DFT results

SnSc4CSb (Cmcm, no. 63); r2SCAN; resistivity times mean free path along worst axis 27.0 ×10⁻¹⁶ Ω m²
BiN3O9 (P21/c, no. 14); r²SCAN+rVV10; nearest neighbours (N–O) 1.22 Å; nearest neighbours (Bi–O) 2.43 Å
K5Te3 (I4/m, no. 87); r²SCAN+rVV10; mean Bader charge (K) 0.77 e; mean Bader charge (Te) -1.28 e
AuCoSc2C (P4/mmm, no. 123); r2SCAN; mean Bader basin volume (Sc) 10.4 Å³; mean Bader basin volume (Co) 14.5 Å³; mean Bader basin volume (Au) 28.5 Å³; mean Bader basin volume (C) 12.8 Å³
(NH4)2Be2NiF8·6H2O (P21/c); r²SCAN+U+rVV10; magnetic moment 0.05 μB/atom
NbP (I41md, no. 109); r2SCAN; shear modulus 117 GPa; Young's modulus 292 GPa; Poisson ratio 0.25; density 6.44 g/cm³; hydrostatic bulk modulus 194 GPa; universal anisotropy index 0.34 [experimental value: density = 6.504 g/cm³ (X-ray), bulk modulus = 207 GPa (synchrotron XRD in a diamond anvil cell)]
AlCuF6 (R-3, no. 148); r2SCAN; nearest neighbours (Al–F) 1.81 Å; nearest neighbours (Cu–F) 1.89 Å
Zr2EuRaO6 (P4/mmm, no. 123); r2SCAN; distance to the next valence band of its spin 0.00 eV
KCuRe2O8 (P-3); r2SCAN; distance to the next valence band 0.00 eV
MnTlLiCl6 (P312, no. 149); r²SCAN+U+rVV10; field gradient Vzz (Li) -0.019 ×10²¹ V/m²; field gradient's asymmetry (Li) 0.00; quadrupole coupling size (Li) 0.019 MHz; highest NQR line (Li) 0.009 MHz; field gradient Vzz (Tl) 0.49 ×10²¹ V/m²; field gradient's asymmetry (Tl) 0.00
TiAl2La3O9 (C2/m, no. 12); r²SCAN+U shifted to the HSE06 gap; refractive index at long wavelengths 2.19; electronic permittivity 4.81; refractive index at 589 nm 2.36; birefringence at long wavelengths 0.054; birefringence at 589 nm 0.244; onset of direct absorption at 1 per μm 1.78 eV
Ga4Zn3Ag (C2/m, no. 12); r2SCAN; interband ε2 (3 eV) 8.3; interband ε2 (5 eV) 2.0
FrCmS2 (R-3m); r²SCAN+rVV10; electrons per atom (filled shells, Cm 6d) 1.8; electrons per atom (filled shells, Cm 5f) 7.1; band centre from the valence band top (filled shells, Cm 5f) -2.03 eV; electrons per atom (filled shells, S 3p) 4.8; band centre from the valence band top (filled shells, S 3p) -1.52 eV
Sn4Au2La3 (C2/m, no. 12); r2SCAN; reflectance (450 nm) 46 %; reflectance (550 nm) 46 %; reflectance (633 nm) 45 %; reflectance (650 nm) 46 %
Ir6Mn2B (Fm-3m, no. 225); r2SCAN; permittivity at 633 nm (ε1) -2.9; permittivity at 633 nm (ε2) 23
Sc6CuI10 (P-1, no. 2); r²SCAN+rVV10; resistivity times mean free path along worst axis 111 ×10⁻¹⁶ Ω m²
AlCrNbO6 (P42nm); r²SCAN + SOC; magnetic anisotropy constant 0.097 MJ/m³; magnetic anisotropy energy 0.054 meV per magnetic atom; magnetic anisotropy field 0.94 T; magnetic hardness parameter 1.35; bound on the energy product 13 kJ/m³; spin magnetisation 0.26 T
CuPd6Mo (P4/mmm, no. 123); r2SCAN; states at the Fermi level per eV per atom of its element (Mo 4d) 0.94; states at the Fermi level per eV per atom of its element (Pd 4d) 0.43; states at the Fermi level per eV per atom of its element (Cu 3d) 0.25
Sc6RuZn5 (Cmmm); r2SCAN; nearest neighbours (Sc–Ru) 2.79 Å; nearest neighbours (Sc–Zn) 2.83 Å
MnGeF4 (Pmn21); r²SCAN+U; quadrupole coupling size (Ge) 77.1 MHz; highest NQR line (Ge) 12.8 MHz
Sn2CeRbBr8 (P-1, no. 2); HSE06; theoretical least direct gap 3.83 eV
Al2ZnRh (I-4m2, no. 119); r2SCAN; reflectance (450 nm) 44 %; reflectance (550 nm) 44 %; reflectance (633 nm) 48 %; reflectance (650 nm) 48 %
AlZnPd (I4mm, no. 107); r2SCAN; interband ε2 (3 eV) 12; interband ε2 (5 eV) 7.6
Sr2CaPdPt8 (R-3m); r2SCAN; interband ε2 (0.5 eV) 65; interband ε2 (0.75 eV) 39; interband ε2 (1 eV) 43; interband ε2 (1.25 eV) 31; interband ε2 (1.5 eV) 38; interband ε2 (2 eV) 20